First-principles data

wurtzite LaN by r2SCAN → volume per atom 22.1 Å³/atom [lab value: LaN (Fm-3m): volume = 18.62 Å³/atom (diffraction)]
Li<sub>2</sub>Ca<sub>6</sub>N<sub>9</sub> (#164) by PBE → volume per atom 14.5 Å³/atom
Sr<sub>3</sub>Mg<sub>4</sub>Hg<sub>2</sub>Ge<sub>6</sub> (#139) by r2SCAN → volume per atom 23.8 Å³/atom
LiBa<sub>3</sub>Bi<sub>2</sub> (#139) by r2SCAN → volume per atom 38.9 Å³/atom
C14 TaCo<sub>2</sub> by r2SCAN → volume per atom 12.8 Å³/atom [lab value: TaCo2 (Fd-3m): volume = 12.59 Å³/atom (diffraction)]
FeTiTa<sub>2</sub>O<sub>8</sub> (#3) by PBE → volume per atom 11.3 Å³/atom
Hf<sub>2</sub>HgSe (#194) by r2SCAN → volume per atom 20.7 Å³/atom
Ca<sub>5</sub>Ir<sub>3</sub>O<sub>12</sub> (#189) by PBE → volume per atom 12.5 Å³/atom
CsTaCl<sub>6</sub> (#148) by r2SCAN+rVV10 → volume per atom 28.2 Å³/atom
ScCl<sub>3</sub> (#148), spin polarization neglected by r2SCAN+rVV10 → volume per atom 25.6 Å³/atom [lab value: ScCl3 (R-3): volume = 26.11 Å³/atom (293 K, diffraction)]
MnSiO<sub>3</sub> (#20) by r2SCAN+U → volume per atom 13.9 Å³/atom [lab value: MnSiO3 (P-1): volume = 11.60 Å³/atom (diffraction)]
K<sub>2</sub>CoPdF<sub>6</sub> (#155) by r2SCAN+U → volume per atom 14.4 Å³/atom
Mo3S4 (P21/m) by r2SCAN → volume per atom 16.5 Å³/atom [lab value: Mo3S4 (R-3): volume = 18.99 Å³/atom (diffraction)]
FeBe2H6 (Fm-3m) by r2SCAN → volume per atom 5.2 Å³/atom
Ba<sub>3</sub>MnRu<sub>2</sub>O<sub>9</sub> (#166) by r2SCAN+U → volume per atom 13.7 Å³/atom
VWRh6B2 (Fm-3m) by r2SCAN → volume per atom 13.2 Å³/atom